[G₀W₀@r2SCAN] K6Ti2O7 (P21/c): computed spin-orbit-corrected G0W0 minimum direct gap = 5.98 eV, computed offset of the smallest direct gap above the band gap in G0W0 with SOC = 0.03 eV
[DD-r2SCANH with spin-orbit coupling] SrSiN2 (P21/c): computed bandgap energy = 4.9 eV; vs lab value: band gap = 4.2 eV (powder, diffuse reflectance)
[r2SCAN+rVV10] InSb2Te4 (R-3m): current spin polarization (I_maj − I_min)/(I_maj + I_min) = 0.00 %, root mean square Fermi velocity = 4.67 10⁵ m/s, lowest Drude plasma frequency in any crystal direction = 2.79 eV, electron mean free path–resistivity product λρ_0 = 29.7 10⁻¹⁶ Ω m², resistivity × electron MFP, best axis = 29.4 10⁻¹⁶ Ω m², resistivity × electron MFP, worst axis = 30.3 10⁻¹⁶ Ω m²
[HSE06] AgCuCdSiSe4 (I-4): computed smallest direct gap = 1.37 eV, computed Eg (with SOC) = 1.30 eV
[r2SCAN+U] VSbO5 (C2/c): magnetic moment = 0.0 Bohr magnetons per atom
[Ziman's formula (on r2SCAN's electron-phonon coupling, with PBEsol's spin-orbit correction)] CoPd2Te2 (Ibam): phonon-limited TCR at 300 K (r2SCAN, including any SOC correction) = 0.352 % per K
[r2SCAN, for the best-conducting or the mean polarisation] La3RhSn (Pnma) (remark: above a zero of ε1 at 0.41 eV that is too damped to count): lowest plasmon energy for the most conductive or the average polarisation = 11.80 eV
[r2SCAN] D023 hafnium trialuminide: bulk elastic modulus = 114 GPa